First-principles data

Task: estimate the PBEsol result for the In2GaAs2Sb(010) surface (Imm2) (19.3 Å thin film).
Answer: ionization potential (IP) 4.56 eV

Q: What does PBEsol give for Nb2WMo2 (C2/m)?
A: The unit-cell parameter a is 13.14 Å, the b is 4.489 Å, the c-axis lattice parameter is 2.761 Å, the density ρ is 11.56 g/cm³, the mean nearest-neighbor separation is 2.719 Å and the conventional unit cell angle β is 98.07 degrees.

Q: What does HSE06 give for a neutral Pb vacancy in rocksalt PbSe (32 atoms/cell)?
A: The theoretical largest energy gap near the Fermi level is 0.808 eV and the theoretical occupied-unoccupied gap is 0.000 eV.
Experiment gives undoped PbSe (cubic, Fm-3m) a band gap of 0.27 eV (300 K).

Task: estimate the PBEsol result for sphalerite (ZnS).
Answer: relative permittivity ε_r (electronic contribution, averaged over directions) 6.068, directionally averaged long-wavelength refractive index 2.463 and birefringence (n_e − n_o) 0.000
In experiments on it, the electronic permittivity is 5.13 and the refractive index is 2.4 (zincblende, 300 K). In experiments on ZnS (wurtzite, P63mc), the size of the birefringence is 0.004 (single crystal, at 1400 nm).